Q: What does GGA-PBEsol give for Ba2TaO4 (I4/mmm, No. 139)?
A: The atomic volume is 15.7 Å³/atom.

Q: What does LDA give for PuNTe (P4/nmm)?
A: The formation energy is -1.35 eV atom⁻¹.

Q: What does rVV10 give for C4Cl6 (C2/m, No. 12) (under 1.5 GPa pressure)?
A: The computed smallest valence-to-conduction band gap at the same k-point is 3.683 eV.

Task: estimate the SevenNet-l3i5 (machine-learned potential) result for Sr3CaZr4O12 (P-42m, No. 111).
Answer: atomic volume 14.2 Å³/atom

Q: What does GGA-PBEsol give for Sc5PdSi4 (P4/mmm, No. 123)?
A: The atomic volume is 17.3 Å³/atom.

Q: What does AK13 give for PbHg2S2Se (C2, No. 5)?
A: The computed bandgap is 1.86 eV.

Q: What does HISS+SOC give for Pt2ZnGa2 (P-3m1)?
A: The DOS within ~0.2 eV of EF is 0.236 states/eV per atom.

Q: What does GGA-PBEsol give for RaZn2P2 (P-3m1, No. 164) (keeping the RaCd2P2 lattice)?
A: The computed smallest valence-to-conduction band gap at the same k-point is 0.290 eV.

Task: estimate the vdW-DF3-opt1 result for Cu4Cd3SnBi4 (P-43m).
Answer: atomic volume 22.6 Å³/atom

Task: estimate the GGA-PBEsol result for indium(III) oxide (Cmc2_1, No. 36) (+3% isotropic strain within the (001) plane).
Answer: atomic volume 20.0 Å³/atom
Measurements on unstrained In2O3 (R-3c) find a volume of 12.61 Å³/atom (diffraction).

Q: What does MACE-MPA-0 (machine-learned potential) give for Ir2PtNi (P4/mmm, No. 123)?
A: The lowest zone-center optical phonon frequency (negative if imaginary) is 88.97 1/cm.

Q: What does BEEF-vdW give for Sc6AsS4 (Cmcm, No. 63)?
A: The DOS within ~0.4 eV of EF is 0.617 states/eV per atom.